Task: estimate the DFT-r2SCAN result for InSn (space group I41/amd, tetragonal).
Answer: volume per atom 26.8 Å³/atom

Task: estimate the DFT-PBEsol result for Zr2TiMoN4 (space group I4/mmm, tetragonal).
Answer: elastic stiffness coefficient c33 640.6 GPa, elastic stiffness coefficient c44 106.9 GPa, Poisson's ratio (Voigt–Reuss–Hill average) 0.283, isotropic aggregate VP 8.137 km s⁻¹, transverse elastic wave velocity in the polycrystal 4.473 km s⁻¹ and ΘD (elastic) 672.9 K

Task: estimate the vdW-DF-cx result for CsKLi2Sn2S4 (space group Cm) (remark: doubtful: it includes the strain energy of another functional's geometry).
Answer: formation enthalpy -1.06 eV atom⁻¹

Q: What does DFT-PBEsol give for Ga2Al3PBi4 (space group R3m, rhombohedral)?
A: The density of states within about 0.2 eV of the Fermi energy is 0.071 states/eV per atom.

Task: estimate the MACE-MPA-0 (machine-learned potential) result for Zn2ScIn3O8 (space group R-3m).
Answer: volume per atom 13.0 Å³/atom

Task: estimate the DFT-r2SCAN result for ordered AlZr0.5Ti0.5 (space group P4mm, tetragonal).
Answer: density ρ 4.485 g/cm³, average nearest-neighbor distance ⟨dNN⟩ 2.797 Å, unit-cell edge length a 3.087 Å, c lattice constant 7.500 Å and average nearest-neighbor distance at the 12-coordinate Al site 2.894 Å

Q: What does DFT-HSE06 give for ordered In0.4Ga0.4Al0.2N (space group I-4m2, tetragonal)?
A: The calculated bandgap energy is 1.97 eV.

Task: estimate the DFT-PBEsol result for RhNi2Mg3 (space group P4/mmm, tetragonal).
Answer: volume per atom 14.0 Å³/atom

Task: estimate the HSE06+D3(BJ) result for Th3S3H3IBr2 (space group Cm).
Answer: calculated bandgap energy 4.09 eV

Task: estimate the DFT-PBEsol result for ordered K1.5Rb0.5Sn0.5Ge0.5As2 (space group P1, triclinic).
Answer: volume per atom 32.5 Å³/atom

Task: estimate the PET-OMat-S (machine-learned potential) result for YTaN2 (space group P63/mmc, hexagonal).
Answer: volume per atom 12.2 Å³/atom

Q: What does r2SCAN+D3(BJ)-ATM give for KLaS2 (space group P63/mmc)?
A: The calculated min. direct gap is 3.185 eV.

Task: estimate the DFT-r2SCAN result for FeCo2Pt (space group P4/mmm, tetragonal).
Answer: min. optical phonon freq. at Γ (imag. as negative) 139.5 1/cm

Q: What does rVV10 give for rhombohedral Bi2Se3 (+2.4% uniaxial strain along [11-20])?
A: The volume per atom is 30.2 Å³/atom.
When unstrained Bi2Se3 (R-3m) is measured, the volume is 28.38 Å³/atom (diffraction).

Q: What does DFT-PBEsol give for Mo2Ru4AgAl (space group R-3m, rhombohedral) (-2.4% uniaxial strain along [0001])?
A: The density of states within about 0.2 eV of the Fermi energy is 0.354 states/eV per atom, the strain energy Es is 8.332 meV atom⁻¹ and the applied uniaxial stress (σ > 0 for tension) is -7.997 GPa.

Q: What does PET-OMAD-S (machine-learned potential) give for MgHfIrAl (space group F-43m, cubic) (remark: without LO-TO splitting)?
A: The highest-frequency Γ mode without LO–TO splitting is 328 1/cm.